At the DFT-PBE level, CrMnAlSb (chromium manganese aluminum antimonide) [P2$_1$] shows a length of lattice vector a of 4.958 angstrom, a b-axis lattice constant of 4.964 angstrom, a lattice parameter c of 4.975 angstrom, a density of 6.936 g/cm3, a ⟨d$_{NN}$⟩ of 2.530 angstrom and a conventional unit-cell parameter β of 91.13 °.

Measurements on AlCu (C2/m) find a density of 5.31 g/cm³ (η). According to DFT (LDA), η2-AlCu has a length of lattice vector a of 11.82 angstrom, a b-axis lattice constant of 4.017 angstrom, a lattice parameter c of 6.767 angstrom, a density of 5.703 g/cm3, a ⟨d$_{NN}$⟩ of 2.418 angstrom and a conventional unit-cell parameter β of 124.9 °.

According to DFT-PBEsol, a zinc-on-copper substitution (ZnCu) in CuCr$_2$Se$_4$ (copper chromium selenide) [I4$_1$/amd] (1 in every 4 substituted) has a length of lattice vector a of 7.258 angstrom, a lattice parameter c of 10.26 angstrom, an average distance from the dopant site to its 4 nearest neighbors of 2.407 angstrom and a ΔV$_{atom}$/V$_{atom}$ of 1.480 %.

At the DFT-PBE level, Sc$_4$IrCuAl$_2$ intermetallic [R$\bar{3}$m] ((0001) biaxial strain ε = +0.5% (a {111} plane of the underlying cubic structure)) shows a length of lattice vector a of 4.713 angstrom and a lattice parameter c of 22.92 angstrom.

At the DFT-PBEsol level, Pb substituting for Sn in MnCoSn2 [Fm-3m] (12.5% Pb) (remark: not the ground state) shows a length of lattice vector a of 6.384 angstrom, an average distance from the dopant site to its 8 nearest neighbors of 2.882 angstrom and a ΔV$_{atom}$/V$_{atom}$ of 3.537 %.

According to DFT-PBEsol, a tin-on-antimony substitution (SnSb) in Nb$_6$BiSb (niobium bismuth antimonide) [Pm$\bar{3}$] (1 in every 4 substituted) has a length of lattice vector a of 5.270 angstrom, an average distance from the dopant site to its 12 nearest neighbors of 2.945 angstrom and a ΔV$_{atom}$/V$_{atom}$ of 0.190 %.

Experiment gives AgAlO2 (R-3m) a = 2.89, c = 18.27 Å (3-layer polytype, powder). At the DFT-PBEsol level, delafossite AgAlO2 [R-3m] shows a length of lattice vector a of 2.882 angstrom, a lattice parameter c of 18.27 angstrom, a density of 6.324 g/cm3, a ⟨d$_{NN}$⟩ of 1.962 angstrom and a mean Al–neighbor distance (6 nearest neighbors) of 1.920 angstrom.

According to PBE+D3(BJ), a chromium-on-tungsten substitution (CrW) in ordered W$_{0.5}$Mo$_{0.5}$SSe [P$\bar{6}$m2] (1 in every 4 substituted) (remark: doubtful) has a length of lattice vector a of 3.202 angstrom, a lattice parameter c of 12.37 angstrom, an average distance from the dopant site to its 6 nearest neighbors of 2.445 angstrom and a ΔV$_{atom}$/V$_{atom}$ of -0.969 %.

At the DFT-PBEsol level, In$_2$AlSb$_2$As [P3m1] shows a length of lattice vector a of 4.416 angstrom, a lattice parameter c of 10.78 angstrom, a density of 5.242 g/cm3, a ⟨d$_{NN}$⟩ of 2.633 angstrom and a closest atom–atom distance of 2.459 angstrom.

At the DFT-PBEsol level, a silver-on-iron substitution (AgFe) (next to 4 Fe, 4 Ni and 4 Pt) in Fe$_5$Co$_2$Pt$_2$Ni intermetallic [P4/mmm] (10% Ag substitution) shows a length of lattice vector a of 2.698 angstrom, a lattice parameter c of 16.75 angstrom, an average distance from the dopant site to its 12 nearest neighbors of 2.677 angstrom and a ΔV$_{atom}$/V$_{atom}$ of 2.161 %.

According to DFT-PBE, Cd2ZnS3 [P3m1] has a length of lattice vector a of 4.063 angstrom and a lattice parameter c of 20.10 angstrom.

Experiment gives Sb2Te3 (R-3m) a = 4.25, c = 30.4 Å (tellurantimony, tellurobismuthite type). According to PBE+D3(BJ), Sb$_2$Te$_3$ [R$\bar{3}$m] has a length of lattice vector a of 4.275 angstrom and a lattice parameter c of 29.82 angstrom.

When Pt2Al3 (P-3m1) is measured, a = 4.208, c = 5.172 Å (Ni2Al3 type). According to DFT-PBE, Pt2Al3 [P-3m1] has a length of lattice vector a of 4.237 angstrom and a lattice parameter c of 5.237 angstrom.

Experimentally, unstrained PtTe (R-3m) has a = 3.958, c = 19.819 Å (295 K, powder X-ray diffraction). At the DFT-PBEsol level, PtTe (platinum telluride) [R$\bar{3}$m] (+1% biaxial strain in the (0001) plane) shows a length of lattice vector a of 4.002 angstrom and a lattice parameter c of 19.59 angstrom.

Experiment gives ZrSiO4 (α, I41/amd) a density of 4.7 g/cm³. According to DFT-PBE, ZrSiO$_4$ [I$\bar{4}$m2] has a length of lattice vector a of 3.753 angstrom, a lattice parameter c of 9.958 angstrom, a density of 4.340 g/cm3, a ⟨d$_{NN}$⟩ of 1.845 angstrom and a closest atom–atom distance of 1.752 angstrom.

At the DFT-PBEsol level, In substituting for Si (site 2 of 5) in Ge9Si5 [Cm] (1 in 15) shows a length of lattice vector a of 6.884 angstrom, a b-axis lattice constant of 3.974 angstrom, a lattice parameter c of 22.76 angstrom, an average distance from the dopant site to its 4 nearest neighbors of 2.566 angstrom and a ΔV$_{atom}$/V$_{atom}$ of 1.256 %.

At the DFT-PBE level, PdAuSn8 [C222] shows a length of lattice vector a of 6.594 angstrom, a b-axis lattice constant of 11.73 angstrom, a lattice parameter c of 6.634 angstrom, a density of 8.110 g/cm3, a ⟨d$_{NN}$⟩ of 2.844 angstrom and a closest atom–atom distance of 2.831 angstrom.

At the DFT (r2SCAN) level, AlBSb2 [R3m] shows a length of lattice vector a of 4.032 angstrom, a lattice parameter c of 20.31 angstrom, a density of 4.902 g/cm3, a ⟨d$_{NN}$⟩ of 2.398 angstrom and a closest atom–atom distance of 2.295 angstrom.

According to DFT-PBEsol, Sb$_2$SeTe$_2$ [C2/m] has a length of lattice vector a of 19.83 angstrom, a b-axis lattice constant of 4.188 angstrom, a lattice parameter c of 7.241 angstrom, a density of 6.442 g/cm3, a ⟨d$_{NN}$⟩ of 2.894 angstrom and a conventional unit-cell parameter β of 97.97 °.

According to DFT-PBE, ZrSeF2 [P4/mmm] has a length of lattice vector a of 4.206 angstrom and a lattice parameter c of 5.144 angstrom.

According to rev-vdW-DF2, an antimony-on-lead substitution (SbPb) (site 3 of 3) in MgPb$_3$O$_4$ (magnesium lead oxide) [P4mm] (1 in every 12 substituted) has a length of lattice vector a of 4.016 angstrom, an average distance from the dopant site to its 4 nearest neighbors of 2.091 angstrom and a ΔV$_{atom}$/V$_{atom}$ of -3.014 %.

According to DFT (r2SCAN), PbSiC$_2$ [P3m1] has a length of lattice vector a of 3.395 angstrom and a lattice parameter c of 16.97 angstrom.

According to DFT-PBEsol, an antimony-on-tellurium substitution (SbTe) in cinnabar-type HgTe (doped with 8.33% antimony and biaxially strained by +2.25% in the (0001) plane) has a length of lattice vector a of 4.613 angstrom, a lattice parameter c of 9.895 angstrom, an average distance from the dopant site to its 2 nearest neighbors of 2.711 angstrom and a ΔV$_{atom}$/V$_{atom}$ of -0.608 %.

According to DFT-PBEsol, Ge2Si3 [Cm] has a length of lattice vector a of 12.97 angstrom, a b-axis lattice constant of 3.914 angstrom, a lattice parameter c of 9.579 angstrom, a density of 3.601 g/cm3, a ⟨d$_{NN}$⟩ of 2.375 angstrom and a conventional unit-cell parameter β of 119.5 °.